First-principles data

When ThWB4 [Cmmm] is calculated with DFT (r2SCAN), the lattice parameter along the a axis is 7.513 Å, the length of lattice vector b is 9.654 Å and the cell length c is 3.762 Å.
We ran PBE+D3(BJ) on Se(I) (site 1 of 2) in beta-BiI [C2/m] (on 1 of 12 sublattice sites) and found that its lattice parameter along the a axis is 14.32 Å, its length of lattice vector b is 4.341 Å, its cell length c is 10.57 Å, its avg. dopant–NN distance (2 neighbors) is 2.756 Å and its relative change in volume per atom is -2.420 %.
We ran PBE+D3(BJ) on Zn substituting for Al in AlCl3 [C2/m] (under -1.5% of biaxial strain in the (001) plane, 25% Zn) and found that its lattice parameter along the a axis is 5.846 Å, its length of lattice vector b is 10.12 Å, its cell length c is 6.154 Å, its avg. dopant–NN distance (6 neighbors) is 2.413 Å and its relative change in volume per atom is 0.106 %.
When In2ScAlN4 [Pm] is calculated with DFT (PBEsol), the lattice parameter along the a axis is 5.850 Å, the length of lattice vector b is 3.380 Å, the cell length c is 5.923 Å and the β angle of the conventional unit cell is 109.9 °.
When Te(As) in orthorhombic Al4P2AsSb [Pmm2] (on 1 of 4 sublattice sites) is calculated with DFT (PBEsol), the lattice parameter along the a axis is 4.034 Å, the length of lattice vector b is 8.066 Å, the cell length c is 5.733 Å, the avg. dopant–NN distance (4 neighbors) is 2.704 Å and the relative change in volume per atom is 1.211 %.
We ran DFT (PBEsol) on orthorhombic Y2InSc2N5 [Immm] and found that its lattice parameter along the a axis is 3.303 Å, its length of lattice vector b is 4.671 Å, its cell length c is 16.52 Å, its mass density is 5.898 g/cc, its mean nearest-neighbor separation is 2.290 Å and its shortest nearest-neighbor distance is 2.245 Å.
When rhombohedral InScN2 [R-3m] is calculated with DFT (PBEsol), the lattice parameter along the a axis is 3.246 Å, the cell length c is 15.54 Å, the mass density is 6.597 g/cc, the mean nearest-neighbor separation is 2.260 Å and the shortest nearest-neighbor distance is 2.241 Å.
When Sb(Si) (next to 3 Mo, 5 Si and 2 W) in orthorhombic MoW2Si6 [C222] (on 1 of 24 sublattice sites) is calculated with DFT (PBEsol), the lattice parameter along the a axis is 4.605 Å, the length of lattice vector b is 7.997 Å, the cell length c is 6.651 Å, the avg. dopant–NN distance (10 neighbors) is 2.713 Å and the relative change in volume per atom is 2.074 %.
We ran DFT (r2SCAN) on Cd(Al) in hexagonal close-packed Al (on 1 of 48 sublattice sites) and found that its lattice parameter along the a axis is 2.818 Å, its cell length c is 4.680 Å, its avg. dopant–NN distance (12 neighbors) is 2.883 Å and its relative change in volume per atom is 0.927 %.
We ran DFT (r2SCAN) on C(N) (site 4 of 4) in trigonal Al3N2P [P3m1] (8.33% C doping) and found that its lattice parameter along the a axis is 3.309 Å, its cell length c is 16.73 Å, its avg. dopant–NN distance (4 neighbors) is 1.962 Å and its relative change in volume per atom is -0.074 %.
We ran r2SCAN+D3(BJ) on trigonal ZrHf2S3Se3 [P3m1] and found that its lattice parameter along the a axis is 3.697 Å and its cell length c is 18.08 Å.
We ran DFT (PBEsol) on Bi substituting for Te in CdZnTe2 [P-4m2] (12.5% Bi) and found that its lattice parameter along the a axis is 4.401 Å, its cell length c is 6.385 Å, its avg. dopant–NN distance (4 neighbors) is 2.732 Å and its relative change in volume per atom is 0.657 %.
We ran DFT (PBEsol) on rhombohedral Al2PAs [R3m] and found that its lattice parameter along the a axis is 3.940 Å, its cell length c is 19.31 Å, its mass density is 3.068 g/cc, its mean nearest-neighbor separation is 2.391 Å and its shortest nearest-neighbor distance is 2.369 Å.
We ran DFT (PBEsol) on Hg substituting for Ga (site 2 of 2) in Ga3AlAs4 [P-4m2] (under +1% of biaxial strain in the (001) plane, 1 in 12) and found that its lattice parameter along the a axis is 4.066 Å, its cell length c is 11.28 Å, its avg. dopant–NN distance (4 neighbors) is 2.591 Å and its relative change in volume per atom is 1.163 %.
We ran DFT (r2SCAN) on Ta(Hf) in cubic Laves phase Zn2Hf (6.25% Ta doping) and found that its lattice parameter along the a axis is 7.264 Å, its avg. dopant–NN distance (16 neighbors) is 3.014 Å and its relative change in volume per atom is -0.535 %.
When MgZn2O3 [P3m1] is calculated with DFT (r2SCAN), the lattice parameter along the a axis is 3.228 Å and the cell length c is 7.876 Å.
When Ni(Si) (next to 3 Ge, 6 Si and 5 Ti) in orthorhombic Ti2GeSi3 [C222] (on 1 of 12 sublattice sites) is calculated with DFT (PBEsol), the lattice parameter along the a axis is 8.252 Å, the length of lattice vector b is 8.599 Å, the cell length c is 4.808 Å, the avg. dopant–NN distance (14 neighbors) is 2.797 Å and the relative change in volume per atom is 0.042 %.
We ran DFT (PBE) on ZrTi2V2N5 [Immm] and found that its lattice parameter along the a axis is 3.031 Å, its length of lattice vector b is 4.305 Å, its cell length c is 15.05 Å, its mass density is 6.068 g/cc, its mean nearest-neighbor separation is 2.094 Å and its average distance between V and its 6 nearest neighbours is 2.106 Å.
We ran DFT (PBE) on YNi2 [Fd-3m] and found that its lattice parameter along the a axis is 7.188 Å. In the lab, it shows a = 7.12 Å (diffraction).
When tetragonal ZnCl2 [P42/nmc] is calculated with PBE+D3(BJ), the lattice parameter along the a axis is 3.676 Å and the cell length c is 10.67 Å. When ZnCl2 (P42/nmc) is measured, a = 3.7, c = 10.67 Å (X-ray diffraction).
When α-MoO3 [Pnma] is calculated with r2SCAN+rVV10, the lattice parameter along the a axis is 13.68 Å, the length of lattice vector b is 3.687 Å, the cell length c is 3.903 Å, the mass density is 4.856 g/cc, the mean nearest-neighbor separation is 1.760 Å and the average spacing between neighboring layers is 6.840 Å. In experiments on MoO3 (Pnma), a = 13.867, b = 3.695, c = 3.957 Å (orthorhombic alpha-MoO3, powder, the setting, XRD Rietveld refinement, on the paper's own axes) and the density is 4.7 g/cm³ (rhombic).
When trigonal Al2InSb3 [P3m1] is calculated with DFT (PBE), the lattice parameter along the a axis is 4.486 Å, the cell length c is 11.00 Å, the mass density is 4.628 g/cc, the mean nearest-neighbor separation is 2.714 Å and the shortest nearest-neighbor distance is 2.681 Å.
We ran DFT (PBEsol) on Pb(In) in orthorhombic AlInPAs [Pmm2] (12.5% Pb doping) and found that its lattice parameter along the a axis is 4.075 Å, its length of lattice vector b is 4.111 Å, its cell length c is 5.806 Å, its avg. dopant–NN distance (4 neighbors) is 2.717 Å and its relative change in volume per atom is 1.353 %.
When orthorhombic Ga2AsSb [Pmm2] is calculated with DFT (PBEsol), the lattice parameter along the a axis is 4.171 Å, the length of lattice vector b is 4.171 Å and the cell length c is 17.61 Å.
When monoclinic SiSe2 [C2/c] is calculated with PBE+D3(BJ), the lattice parameter along the a axis is 11.13 Å, the length of lattice vector b is 5.858 Å and the cell length c is 5.839 Å.
We ran PBE+D3(BJ) on trigonal MoWS2Te2 [P3m1] and found that its lattice parameter along the a axis is 3.318 Å and its cell length c is 12.80 Å.
When hexagonal MoCrCN [P-6m2] is calculated with DFT (PBEsol), the lattice parameter along the a axis is 2.767 Å, the cell length c is 10.84 Å, the mass density is 8.040 g/cc, the mean nearest-neighbor separation is 2.057 Å and the shortest nearest-neighbor distance is 2.016 Å.
When hexagonal MoSe2 [P63/mmc] (with -2% equibiaxial strain applied parallel to (0001)) is calculated with PBE+D3(BJ), the lattice parameter along the a axis is 3.213 Å and the cell length c is 12.82 Å. Measurements on unstrained MoSe2 (P63/mmc) find a = 3.292, c = 12.936 Å (X-ray diffraction).
When Pb(Cd) in L12 CdPt3 (on 1 of 8 sublattice sites) is calculated with DFT (r2SCAN), the lattice parameter along the a axis is 4.022 Å, the avg. dopant–NN distance (12 neighbors) is 2.870 Å and the relative change in volume per atom is 0.887 %.
When Ba(Na) (11-fold site) in tetragonal Cd2Na5As3 [I4/mmm] (10% Ba doping) is calculated with DFT (r2SCAN), the lattice parameter along the a axis is 4.876 Å, the cell length c is 21.31 Å, the avg. dopant–NN distance (11 neighbors) is 3.390 Å and the relative change in volume per atom is 7.933 %.
When Au(Co) in tetragonal NiCoFe2 [P4/mmm] (12.5% Au doping) is calculated with DFT (PBEsol), the lattice parameter along the a axis is 3.557 Å, the cell length c is 3.478 Å, the avg. dopant–NN distance (12 neighbors) is 2.567 Å and the relative change in volume per atom is 2.358 %.
We ran DFT (r2SCAN) on Hf(Zr) in o-RuZrP (25% Hf doping) and found that its lattice parameter along the a axis is 6.430 Å, its length of lattice vector b is 3.873 Å, its cell length c is 7.312 Å, its avg. dopant–NN distance (11 neighbors) is 2.849 Å and its relative change in volume per atom is -0.553 %.